Formula, Space group, Case, experiment, Method, Remark, Result
anatase (titanium dioxide), -, under biaxial strain of -1.6% in the (001) plane, "unstrained TiO2 (I41/amd): volume 11.35 Å³/atom (298 K, diffraction)", DFT (PBEsol), -, volume 11 Å³/atom
YScAg2Ge2, P3m1, -, -, DFT (r2SCAN), -, density of states within about 0.2 eV of the Fermi level 0.157 states/eV per atom
Ta3MoGa2C2, "P3m1, #156", -, -, hybrid DFT (HSE06), -, density of states within about 0.2 eV of the Fermi level 0.320 states/eV per atom
ZrIrAgAl, "F-43m, #216", -, -, hybrid DFT (HSE06), -, volume 17 Å³/atom
TiCoGe, "P-62m, #189", under biaxial strain of +3.6% in the (0001) plane, -, WC, "doubtful: the average over energy may be far from the value at the Fermi level itself, and can even change the other way", density of states within about 0.2 eV of the Fermi level 0.868 states/eV per atom
HfZrSnC, P-6m2, -, -, PET-OMAD-S (machine-learned potential), -, volume 17 Å³/atom
MgSiPAs, "I2_12_12_1, #24", -, -, DFT (PBEsol), doubtful, mean electronic relative permittivity 9.560; long-wavelength refractive index (mean over directions) 3.092
MgHf3N, "Pm-3m, #221", -, -, N12, -, density of states within about 0.2 eV of the Fermi level 0.477 states/eV per atom; shear modulus (Hill average) 84.19 GPa; Young's modulus (Hill average) 212.8 GPa; elastic constant C11 256.6 GPa; elastic constant C12 97.17 GPa; elastic constant C44 87.30 GPa
Na2HgSiS2Se2, C2, -, -, DD-RSH-CAM+SOC, -, calculated band gap 2.4 eV
AuBS2, "I-42d, #122", -, -, r2SCAN+D3(BJ), -, calculated smallest direct gap 2.073 eV
Pb4SnSe5, C2/m, -, "Pb0.8Sn0.2Se (alloy, Fm-3m): highest zone-centre phonon 49 cm⁻¹ (film, 300 K, infrared reflectance)", DFT (PBEsol), without LO-TO splitting, top optical phonon 137 cm-1
cubic antiperovskite Ca3GeO, -, -, "Ca3GeO (Imma): band gap 0.8 eV (powder, diffuse reflectance)", B3PW91, -, calculated smallest direct gap 0.938 eV